Simulation summary

crystal & symmetry & theory & volume [Å³/atom] & measured \\
\hline
Ce$_{3}$NpO$_{8}$ & #166 & DFT (PBEsol) & 13 & - \\
CdAl$_{4}$Sb$_{4}$S & #44 & DFT (r2SCAN) & 28 & - \\
Ba$_{8}$Au$_{5}$ & #12 & DFT (r2SCAN) & 41 & - \\
TaCo$_{47}$Ga$_{16}$ & #42 & DFT (r2SCAN) & 12 & - \\
thallium bismuth diselenide & #166 & r2SCAN+rVV10 & 29 & - \\
CaZr$_{7}$Ta$_{8}$C$_{16}$ & #2 & DFT (r2SCAN) & 12 & - \\
Ag$_{2}$AlBS$_{4}$ & #82 & B3LYP & 20 & - \\
La$_{3}$Pd$_{7}$Ge$_{4}$ & #71 & DFT (r2SCAN) & 19 & - \\
magnesium orthogermanate & #139 & DFT (r2SCAN) & 10 & Mg2GeO4 (Fd-3m): volume = 10.01 Å³/atom (diffraction) \\
TaPd$_{6}$Pt & #139 & DFT (r2SCAN) & 15 & - \\
Mg$_{2}$SeS & #115 & HSEsol & 24 & - \\
MgHgSe$_{2}$ & #31 & hybrid DFT (HSE06) & 28 & - \\